First-principles data

Compound; Symmetry; System; Functional; Volume [Å³/atom]; experiment
La2ScAlO6; #87; +0.8% biaxial strain in the (001) plane; MACE-MPA-0 (machine-learned potential); 12.3; -
MnPTe3; #148; -; rev-vdW-DF2; 24.6; -
ScInO3; #194; -; DFT-LDA; 12.3; -
Ni3Ru4; I4/mmm; -; MACE-MPA-0 (machine-learned potential); 12.8; -
MnFe2Al; #139; at 6 GPa; GGA-PBEsol; 10.7; -
Bi2Se; #164; +1.2% uniaxial strain along [11-20]; PBE+D3; 31.5; -
Sr2HfZrO6; #127; -1.2% biaxial strain in the (001) plane; GGA-PBE; 13.8; -
GeBi2S2Te2; #119; at 2 GPa; MACE-MPA-0 (machine-learned potential); 29.0; -
KScZr2O6; #121; -; GGA-PBE; 13.2; -
PbZnI4; #156; +2.4% biaxial strain in the (0001) plane; CHGNet 0.3.0+D3(BJ) (machine-learned potential); 36.6; -
KTlTeCl6; #131; at 3 GPa; DFT-LDA; 23.7; -
MgZnO2; #25; -; PET-MAD-S 1.6 (machine-learned potential); 11.8; -
Si2GeSn; #25; +2% biaxial strain in the (001) plane; PET-MAD-S 1.6 (machine-learned potential); 24.6; -
W2PtNi; #12; -; MACE-MPA-0 (machine-learned potential); 14.7; -
RbLaGe2O6; #123; -; GGA-PBEsol; 11.3; -
trigonal Te; -; +0.8% uniaxial strain along [1-100]; SevenNet-l3i5 (machine-learned potential); 35.4; unstrained Te (P3121): volume = 34.00 Å³/atom (diffraction)
Zn2SeTe; #156; -1% biaxial strain in the (11-20) plane; PBEsol+U; 24.1; -
NaGaSeTe; P3m1; -; PBE+D3(BJ); 29.1; -
MgZnSSe; #156; -1.5% biaxial strain in the (0001) plane; GGA-PBE; 22.9; -
RuCo2NiSi8; #8; +2% uniaxial strain along [001]; PET-OMat-S (machine-learned potential); 13.5; -
Mn3Sb; Pm-3m; -; GGA-PBEsol; 13.3; -
AuAg2In3; #38; -; SevenNet-0 (machine-learned potential); 21.5; -
CaCd2P2; #164; -; GGA-PBEsol; 21.6; volume = 22.28 Å³/atom (diffraction)
Ta4GeC3; #215; +1% uniaxial strain along [001]; PET-OMAD-S (machine-learned potential); 15.9; -
SnGe2Si3N8; #6; -3% uniaxial strain along [100]; GGA-PBEsol; 11.8; -
In3AlN4; Pm; -; GGA-PBEsol; 14.1; -
GeTiO3; Pm-3m; -; GGA-PBE; 11.7; -
BaCdAsF; #129; -; rev-vdW-DF2; 23.9; -
GeNiSi; F-43m; -; RPBE; 15.0; -
Cd2SSe; R-3m; at 2 GPa; PET-OMat-S (machine-learned potential); 21.6; -
CdCo6Ge6; P6/mmm; -; GGA-PBEsol; 12.9; -
Ba3Sn2Te7; #139; at 1 GPa; r2SCAN meta-GGA; 37.1; -